Crystal  Space group  System  observed  Method  Computed band gap E$_{g}$ [eV]
titanium ditelluride  No. 166  two-dimensional (2D) nanosheet, 2 layers thick  bulk TiTe2 (P-3m1): band gap 0 eV (metallic, no gap)  r2SCAN+D3(BJ)  0.00
strontium zinc oxide  No. 33  -  SrZnO2 (Pnma): band gap 3.95 eV (nanostructure, optical absorption edge)  HISS  4.48
SnZrO3  P4mm  -  -  GW (G0W0@PBE)  1.93
Pt$_{2}$Al$_{3}$  No. 164  -  -  hybrid DFT (HSE06)  0.00
Ru$_{3}$FeP$_{4}$  No. 5  -  -  hybrid DFT (HSE06)  0.00
Al$_{4}$NiPtRu$_{2}$ (110) surface  No. 99  film 4.3 angstroms in thickness  -  hybrid DFT (HSE06)  0.00
Sn$_{3}$Y$_{2}$La$_{4}$N$_{2}$  No. 44  -  -  hybrid DFT (HSE06)  0.00
MgNbCo2  Fm-3m  (110) surface, 6.3 Å film  -  r2SCAN+rVV10  0.00
MoCoNi2  I4/mmm  (100) surface, 7.0 Å film  -  DFT (r2SCAN)  0.00
MgHgS2  Pna21  -  -  rSCAN  1.79
Sc$_{8}$Te (10$\bar{1}$0) surface  No. 189  film 14.5 angstroms in thickness  -  HSE03  0.00
YScSb  P4/nmm  (100) surface, 6.4 Å film  -  HSE03  0.00